Simulation summary

According to HSE06 hybrid DFT, AlIn2ScN4 (Cmmm, orthorhombic) (under an applied pressure of 6 GPa) has a calculated E_gap of 2.45 eV.

At the HSE06 hybrid DFT level, NiVCaAs2 (I-4m2, tetragonal) (with the lattice vectors of SrVNiAs2) shows a calculated E_gap of 0.00 eV.

At the HSE06+D3(BJ) level, ZrP2O6F2 (P-3m1, trigonal) ((0001) plane strained biaxially by +2%) shows a mean atomic volume of 13.7 Å3/atom.

At the HSE06 hybrid DFT level, MnNa3H6 (R-3, rhombohedral) (-3.6% equibiaxial strain in (11-20), other strain components zero) shows a calculated E_gap of 2.51 eV.

According to r2SCAN meta-GGA, Hf3ZrTi2N6 (P4/mmm) has an electronic density of states near the Fermi level (within about 0.4 eV) of 0.373 states/eV per atom.

According to PET-OMat-S+D3(BJ) (machine-learned potential), Ga3InTe3Se (P3m1, trigonal) has a mean atomic volume of 29.8 Å3/atom.

According to HSE06 hybrid DFT, TiNbMo6 (P4/mmm) has a calculated E_gap of 0.00 eV.

According to SevenNet-l3i5 (machine-learned potential), Zn2Pt2Rh2NbTa (C222, orthorhombic) has an E_form of -0.55 eV/atom.

At the r2SCAN meta-GGA level, Al2Rh3Fe (P4/mmm, tetragonal) (uniaxially strained by +3% along [100]) (remark: without LO-TO splitting) shows a maximum zone-center phonon frequency (no LO-TO splitting) of 368 cm⁻¹.

According to DFT (PBEsol), AlHgSeBr (Cm, monoclinic) has a lattice parameter along the a axis of 6.512 Å, a unit-cell parameter b of 3.760 Å, a unit-cell parameter c of 10.18 Å, a density ρ of 5.243 g/cm^3, a mean distance to the closest neighbouring atom of 2.615 Å and a lattice angle β of the conventional cell of 100.8 deg.

According to DFT-LDA, ZrTe2 (R-3m, rhombohedral) has a mean atomic volume of 29.2 Å3/atom.

At the DFT-LDA level, VNb5N6 (R32) (remark: doubtful: it includes the strain energy of another functional's geometry) shows an E_form of -1.54 eV/atom.

At the HISS+SOC level, ZnPbMg2Se4 (I-42m, tetragonal) (with the lattice vectors of Mg2HgZnSe4) shows a lowest zone-center optical phonon frequency (negative if imaginary) of 25.45 cm⁻¹.

According to TM, PbPd2Mn (Fm-3m, cubic) ((001) plane strained biaxially by -1.2%) has a mean atomic volume of 16.8 Å3/atom.

According to PET-OMAD-S (machine-learned potential), AlAuZr (F-43m, cubic) has a GH of 58.53 GPa, an E_Hill of 152.8 GPa, a C11 of 196.4 GPa, a C12 of 97.69 GPa, a C44 of 65.58 GPa and a Voigt-Reuss-Hill Poisson ratio ν_VRH of 0.305.

According to r²SCAN50+SOC, M-type TaLuO4 ((001) plane strained biaxially by -0.8%) has a calculated E_gap of 9.11 eV.

According to MACE-MPA-0 (machine-learned potential), CsNbO3 (R3m) (remark: without LO-TO splitting) has a maximum zone-center phonon frequency (no LO-TO splitting) of 646 cm⁻¹.

According to HSE06 hybrid DFT, AlCu (Cmme, orthorhombic) has a calculated E_gap of 0.00 eV. Measurements on AlCu (C2/m) find a band gap of 0 eV (metallic, no gap).

According to r2SCAN meta-GGA, Ti4SbN2S (P-6m2, hexagonal) has a mean atomic volume of 13.3 Å3/atom.

At the DFT-LDA level, Ag2Ti2C (R-3m, rhombohedral) shows an electronic density of states near the Fermi level (within about 0.2 eV) of 0.542 states/eV per atom.

According to DFT (PBEsol), V4NbTi (F-43m, cubic) has a Voigt-Reuss-Hill Poisson ratio ν_VRH of 0.445, an isotropic aggregate VP of 5.602 km/s, a S-wave velocity of the polycrystalline material of 1.759 km/s and a ΘD (elastic) of 244.6 K.

According to BLYP, YLuV2Se8 (I-4) (+1.5% biaxial strain in the (001) plane) has a mean atomic volume of 27.0 Å3/atom.

According to PET-OMat-S (machine-learned potential), ZnNb2B6 (P6/mmm) has an E_form of -0.32 eV/atom.

According to r2SCAN meta-GGA, InSrBa2C (P4/mmm, tetragonal) (remark: doubtful: two programs disagree under PBEsol) has a lattice parameter along the a axis of 5.545 Å.

According to PBE0-1/3, zinc blende BN (uniaxially strained by -0.5% along [111]) has a calculated direct gap Eg,dir of 12.13 eV. In the lab, BN (hexagonal (h-BN), P63/mmc) shows a smallest direct gap of 6.4 eV (film, 300 K, photocurrent spectroscopy).

At the TPSS level, NbCaO3 (R-3c, rhombohedral) shows an E_form of -2.85 eV/atom.

According to DFT (PBEsol), TlScSe2 (P63/mmc, hexagonal) has a lowest zone-center optical phonon frequency (negative if imaginary) of 35.92 cm⁻¹.

According to WC, BaCaS2 (R-3m) (-0.8% biaxial strain in the (0001) plane) has a mean atomic volume of 26.8 Å3/atom.

According to HSE06 hybrid DFT, BaLaI5 (C2/c) has a mean atomic volume of 40.8 Å3/atom.

According to HSE06 hybrid DFT, KHBr2 (R-3m, rhombohedral) (uniaxially strained by -1.2% along [1-100]) has a lattice parameter along the a axis of 5.150 Å, a unit-cell parameter c of 19.30 Å, a density ρ of 2.226 g/cm^3, a mean distance to the closest neighbouring atom of 2.108 Å, a minimum first-shell distance around Br of 1.695 Å and a maximum first-shell bond length around bromine of 1.695 Å.

According to MACE-MPA-0 (machine-learned potential), V2Mg2O7 (P-1, triclinic) (uniaxially strained by -0.8% along [100]) has an energy relative to the unstrained structure of 0.251 meV/atom and a σ_uniaxial (tensile > 0) of -0.776 GPa.

At the rSCAN level, MgAs2 (I4122, tetragonal) shows an electron band mass of 0.16 m0.